First-principles data

Q: What does LDA give for bismuth sulfide bromide (BiSBr) [P6₃mc, hexagonal]?
A: The volume is 27.9 Å³/atom.
When BiSBr (Pnma) is measured, the volume is 26.00 Å³/atom (diffraction).

Task: estimate the HSE12s result for Ga₄InMgSe₈ [F4̄3m, cubic].
Answer: density of states within about 0.4 eV of the Fermi level 0.172 states/eV per atom

Task: estimate the PBEsol result for AlAu₂Cd [P4/mmm, tetragonal].
Answer: elastic constant C13 117.0 GPa, elastic constant C33 133.0 GPa, elastic constant C44 37.31 GPa, Drude plasma energy (mean over directions) 7.625 eV, Drude plasma energy (in the basal plane) 7.794 eV and Drude plasma energy (along c) 7.276 eV

Task: estimate the r2SCAN result for RhMnTe [F4̄3m, cubic] (remark: without LO-TO splitting).
Answer: highest zone-center phonon frequency 194 cm-1

Task: estimate the PBEsol result for ZrHfC [P3m1, trigonal] (remark: without LO-TO splitting).
Answer: highest zone-center phonon frequency 572 cm-1

Q: What does PBEsol give for Al₆P₂As₃Sb [P4̄m2, tetragonal]?
A: The bulk modulus is 73 GPa.

Task: estimate the HSE06 result for PbIr₂Sc [Fm3̄m, cubic].
Answer: volume 17.3 Å³/atom

Q: What does r2SCAN give for ZrSc₃ [I4/mmm, tetragonal]?
A: The lattice constant a is 4.623 Å, the lattice constant c is 9.026 Å, the density is 3.892 g/cm³, the mean distance to the nearest neighbour is 3.230 Å and the mean distance from Zr to its 12 nearest neighbours is 3.243 Å.

Q: What does PBEsol give for CrMo3Ru2 [R-3m] (-1.2% biaxial strain in the (11-20) plane) (remark: without LO-TO splitting)?
A: The highest zone-center phonon frequency is 408 cm-1.

Task: estimate the r2SCAN result for ZnSr₂O₃ [Pnma, orthorhombic] ((100) in-plane biaxial strain of +2%) (remark: without LO-TO splitting).
Answer: highest zone-center phonon frequency 534 cm-1

Q: What does r2SCAN give for Zn₂Rh₄TiGe [P4/mmm, tetragonal]?
A: The calculated band gap is 0.00 eV.

Task: estimate the LDA result for Mg₂AgCa₃ [P4/mmm, tetragonal].
Answer: density of states within about 0.2 eV of the Fermi level 0.820 states/eV per atom